First-principles data

1. Ge3Sb2As4Te (space group R3m): vdW-DF3-opt2 average volume per atom 27 Å³ per atom
2. CsAuBr2 (space group I4/mcm): DFT-HSE06 computed smallest direct gap 4.61 eV
3. K3YCl6 (space group Fm-3m): r2SCAN+rVV10 average volume per atom 33 Å³ per atom
4. cupric oxide (CuO) (space group P4_2/mmc): r2SCAN+rVV10 computed bandgap 0.4 eV
5. K2TiSiO5 (space group C2/m): DFT-r2SCAN calculated density 2.38 g/cm³, formation energy ΔEcp relative to the most competing phases 40 meV per atom, cohesive energy (E_coh) 5.60 eV atom⁻¹
6. GdMg3 (space group Fm-3m): DFT-r2SCAN average volume per atom 25 Å³ per atom [experiment: volume = 24.41 Å³/atom (diffraction)]
7. BaCu4SnSe4 (space group Amm2): DFT-HSE06 computed smallest direct gap 1.32 eV, calculated density 6.08 g/cm³, formation energy ΔEcp relative to the most competing phases 49 meV per atom
8. KMnVO4 (space group P321): DFT-PBEsol computed bandgap 1.6 eV
9. NiCoTa2Te2 (space group R3m): r2SCAN+rVV10 formation enthalpy -0.2 eV atom⁻¹
10. V2IrN (space group P-6m2): DFT-r2SCAN computed bandgap 0.0 eV
11. BaCdAs (space group Cmcm): DFT-r2SCAN computed bandgap 0.0 eV
12. Hf8Fe11Co4Zn (space group C2/m): DFT-r2SCAN formation energy ΔEcp relative to the most competing phases 41 meV per atom, electronic density of states at the Fermi level N(EF) 0.50 per eV per atom